First-principles data

In experiments on GaAlO3 (alloy, R-3c), the band gap is 6.45 eV (film, XPS energy-loss onset). DFT (PBE) predicts that the (001) surface of β-GaAlO3 (C2/m) (5.6 Å film) has a calculated bandgap of 1.71 eV.
DFT (PBEsol) gives the neutral Si self-interstitial in Co3NiSi8 (Pmmm) (24-atom supercell) a N(E) within ~0.4 eV of EF of 0.196 states/eV per atom.
HSE06@PBE predicts that substitutional In on the Bi site in a sheet of BiSbTe3 (substitution level 1/4) (remark: doubtful) has an ionisation energy of 5.32 eV.
DFT (PBEsol) predicts that HfZrTi4N6 (100) (C2/m) (slab thickness = 13.8 Å) has a N(E) within ~0.2 eV of EF of 0.379 states/eV per atom.
Experiment gives SnO2 (P42/mnm) an electron affinity of 4.8 eV. PBE+D3(BJ) gives SnO2 (0001) (P3121) (slab thickness = 10.4 Å) an EA of 5.68 eV.
DFT (PBE) gives RuRhGa2 (110) (Fm-3m) (slab thickness = 6.3 Å) a N(E) within ~0.2 eV of EF of 0.680 states/eV per atom.
DFT (PBE) gives LaY3Zr4O14 (R-3m) (remark: doubtful) a harmonic average of the effective mass of holes over crystal directions of 0.925 m_e.
DFT (PBE) gives Ga2AlP2As (P3m1) a calculated bandgap of 1.09 eV.
PBEsol+D3(BJ) predicts that a nanosheet of SnGeS2Se2 (C2/m) (1-layer slab) has an ionisation energy of 5.71 eV.
DFT-LDA predicts that InAlO3 (11-20) (R3c) (slab thickness = 5.1 Å) has an EA of 5.01 eV.
DFT (PBEsol) gives CrTiN2 (P4/mmm) a net spin moment of 0.59 μ_B/atom.
MS2 gives Au3Bi (100) (Pmmn) (slab thickness = 9.3 Å) a N(E) within ~0.2 eV of EF of 0.374 states/eV per atom.
DFT (PBE) predicts that YInAl2O6 (R3) has a harmonic average of the effective mass of holes over crystal directions of 1.652 m_e, a polycrystalline shear modulus in the Voigt-Reuss-Hill approximation of 76.36 GPa, a Young's modulus (Voigt–Reuss–Hill average) of 199.9 GPa, an ω_max(Γ) of the simulation cell of 665.8 cm^-1, an alloy formation enthalpy from the R32 parent compounds InAlO3 and YAlO3 of -7.293 meV per atom and a VRH Poisson's ratio of 0.309.
HSE06@PBE predicts that the (11-20) surface of LaYO3 (P3m1) (7.6 Å film) has an ionisation energy of 5.39 eV.
PET-OMat-S (machine-learned potential) gives substitutional P on the N site in δ′-Ti2N (I41/amd) (substitution level 1/10) a substitution energy E_sub of 3.30 eV.
DFT-LDA predicts that ZrSnHf2Si2O12 (C2) has a CBM effective mass of 0.90 m_e.
r2SCAN meta-GGA gives NbWSi4 (P-1) a cell volume per atom of 14.0 Å3/atom.
DFT (PBEsol) gives the (110) surface of L10 MnGa (P4/mmm) (11.3 Å film) a N(E) within ~0.2 eV of EF of 0.655 states/eV per atom, a spin polarization P close to the Fermi level of 0.42 % and a largest single-site spin moment (m_max) of 2.913 μB.
r2SCAN meta-GGA predicts that SnGeSeTe (010) (R3m) (slab thickness = 8.4 Å) (remark: doubtful: it includes the strain energy of another functional's geometry) has a surface energy per unit area of 0.20 J m⁻².
PBE0@PBE gives a nanosheet of InGaSe2 (R3m) (4 layers thick) (remark: doubtful) an EA of 3.96 eV.
DFT (PBEsol) predicts that substitutional Ga on the Si site in MoNiSi (F-43m) (x_Ga = 12.5%) has a lattice parameter a of 5.549 Å, an average of the 4 shortest interatomic distances from the doping site of 2.460 Å and an atomic volume change ΔΩ/Ω0 of 0.513 %.
MACE-MPA-0 (machine-learned potential) gives a neutral Te antisite on the Bi site (site 2 of 2) in PbBi4Te7 (P-3m1) (36-atom supercell, referenced to the pure elements) (remark: doubtful: it includes the strain energy of another functional's geometry) a formation enthalpy of 1.04 eV.
DFT (PBEsol) gives substitutional Nb on the vanadium site in a sheet of VSe2 (14.3% Nb-doped, at an in-plane biaxial strain of +1.5%) (remark: not the ground state; doubtful) a total magnetic moment per cell of 3.049 μB and a largest single-site spin moment (m_max) of 0.510 μB.
vdW-DF-cx gives a sheet of HfTaSe4 (P2/m) (3 layers) a cleaving energy of 0.40 J m⁻².
r2SCAN meta-GGA predicts that AuPdZn2 (110) (Fm-3m) (slab thickness = 4.4 Å) has a workfunction of 4.64 eV.
DFT (PBEsol) predicts that substitutional Hf on the Y site (site 1 of 2) in Y2ScInN4 (P2/m) (substitution level 1/8) (remark: doubtful) has a substitution energy E_sub of -0.31 eV.
DFT (PBEsol) gives As substituting for Se in RuTeSe (Pmn21) (1 in 8) a lattice parameter a of 3.856 Å, a unit-cell parameter b of 6.173 Å, a c-axis lattice parameter of 5.091 Å, an average of the 4 shortest interatomic distances from the doping site of 2.525 Å and an atomic volume change ΔΩ/Ω0 of -0.127 %.
DFT-LDA predicts that a neutral Ge vacancy (site 1 of 4) in Ge7Si3 (Cm) (30-atom cell, Ge-rich growth conditions) (remark: doubtful: it includes the strain energy of another functional's geometry) has a formation enthalpy of 2.66 eV.
MACE-MPA-0 (machine-learned potential) gives YCuZn2 (Fm-3m) an E_f of -0.23 eV atom⁻¹.
rev-vdW-DF2 predicts that a neutral Ge vacancy (next to 4 Si) in Sn2GeSi (P3m1) (32-atom supercell, referenced to the pure elements) has a formation enthalpy of 1.46 eV.
In experiments on LiCaN (Pnma), the formation enthalpy is -217 kJ/mol (powder, high-temperature oxide melt drop solution calorimetry). DFT (PBEsol) predicts that LiCaN (Pnma) has an E_f of -0.75 eV atom⁻¹.
HSE06 hybrid DFT gives a neutral N vacancy (next to 1 Si) in Sn3Si3N8 (P-6) (28-atom cell) (remark: doubtful: the cell's symmetry or starting geometry may have kept it from a lower structure) a calculated width of the largest electronic gap close to EF of 1.948 eV.